ScPO4 (space group P6222) by GW (G0W0 from HSE06) → computed bandgap energy 8.19 eV; vs measured: ScPO4 (I41/amd): optical gap = 7.0 eV (single crystal, excitonic)
Ta<sub>2</sub>O<sub>5</sub> (space group Cmmm), sheared by +1.8% between the [001] and [100] axes by vdW-DF3-opt1 → computed bandgap energy 2.19 eV; vs measured: unstrained Ta2O5 (phase not stated): band gap = 3.9 eV
Rh<sub>2</sub>Ni<sub>3</sub> (space group I4/mmm) by vdW-DF-cx → computed bandgap energy 0.00 eV
TaVP2O10 (space group P4mm), at 4 GPa by WC → computed bandgap energy 1.48 eV
Tl<sub>2</sub>CuCl<sub>2</sub>Br<sub>2</sub> (space group I4/mmm), ε<sub>biax</sub> = +2% in the (110) plane, all other strains zero by r²SCAN → computed bandgap energy 0.00 eV
MgTiAg<sub>4</sub> (space group Cmmm), +1.5% strain applied along the [100] axis by HSE → computed bandgap energy 0.00 eV
Ta<sub>2</sub>Nb<sub>2</sub>SiC<sub>2</sub> (space group R3m), -1.2% equibiaxial strain in (0001) by r²SCAN → computed bandgap energy 0.00 eV
Cs<sub>5</sub>CuO<sub>2</sub>Te (space group P4/mmm) by OFR2 → computed bandgap energy 0.74 eV
YNi<sub>4</sub>Si<sub>6</sub> (space group I-42m), at the lattice parameters of YRu<sub>4</sub>Si<sub>6</sub> by MS0 → computed bandgap energy 0.00 eV
COS (space group R3m), ε<sub>biax</sub> = +2% in the (10-10) plane, all other strains zero by HSE06+D3 → computed bandgap energy 6.24 eV
La<sub>2</sub>NiVO<sub>6</sub> (space group R-3), P = 4.5 GPa by PBEsol+SOC → computed bandgap energy 0.00 eV
C<sub>2</sub>H<sub>12</sub>B<sub>2</sub>N<sub>2</sub> (space group P2<sub>1</sub>/c) by B3PW91 → computed bandgap energy 8.04 eV
Hf<sub>4</sub>TiAl<sub>3</sub> (space group Fmmm) by GGA-PBEsol → computed bandgap energy 0.00 eV
BaSrPBr (space group R3m) by HSE → computed bandgap energy 2.21 eV
Cu<sub>3</sub>IrIn<sub>8</sub> (space group Pm-3m), P = 1.5 GPa by HSE → computed bandgap energy 0.00 eV
Na2Al2As3 (space group P21/c), -2.4% biaxial strain in the (010) plane by HISS → computed bandgap energy 2.15 eV
InAl<sub>5</sub>N<sub>6</sub> (space group P3m1), -3% equibiaxial strain in (0001) by GLLB-SC → computed bandgap energy 2.25 eV
Hf<sub>3</sub>ZrS<sub>5</sub>Se<sub>3</sub> (space group P3m1) by GW (G0W0 from r2SCAN) → computed bandgap energy 0.95 eV
MgS (space group P3m1) by GW (G0W0 from PBE) → computed bandgap energy 4.88 eV
MgCdAgInS<sub>4</sub> (space group Cm), sheared by +3.6% between the [001] and [010] axes by HSE → computed bandgap energy 1.55 eV
SrN<sub>6</sub> (space group P2<sub>1</sub>/m) by r²SCAN → computed bandgap energy 4.30 eV
Ca<sub>4</sub>Hf<sub>3</sub>O<sub>10</sub> (space group I4/mmm), at the lattice parameters of Sr<sub>4</sub>Hf<sub>3</sub>O<sub>10</sub> by mBJ → computed bandgap energy 4.86 eV
BSe (space group F-43m) by HSE → computed bandgap energy 0.00 eV
Sr<sub>4</sub>AuZn<sub>3</sub> (space group Pmm2), -2% equibiaxial strain in (001) by vdW-DF-C09 → computed bandgap energy 0.00 eV
MoPtGa (space group Cmmm), +1% uniaxial strain along [100] by HISS+SOC → computed bandgap energy 0.00 eV
CH7Ga3O (space group P-1), -2.4% biaxial strain in the (010) plane by r2SCAN0 → computed bandgap energy 4.56 eV
Sr<sub>2</sub>Ag<sub>2</sub>PSb (space group P-6m2), P = 1 GPa by HSE (remark: doubtful) → computed bandgap energy 0.35 eV
Zn2AgS4 (space group Fd-3m) by HSE → computed bandgap energy 0.00 eV
Na<sub>2</sub>SrBe<sub>2</sub>F<sub>8</sub> (space group R-3m), sheared by +2.4% between the [11-20] and [1-100] axes by DD-PBE0 → computed bandgap energy 13.05 eV
Ba<sub>3</sub>Mg<sub>6</sub>Pt<sub>3</sub>Ag<sub>2</sub>Au (space group Fmm2), ε<sub>biax</sub> = +3% in the (010) plane, all other strains zero by r²SCAN → computed bandgap energy 0.00 eV
Y<sub>3</sub>AlTe<sub>6</sub> (space group R-3), P = 4 GPa by LC-ωPBE → computed bandgap energy 4.70 eV
TiCu<sub>5</sub> (space group F-43m), +0.5% strain applied along the [110] axis by HSE → computed bandgap energy 0.00 eV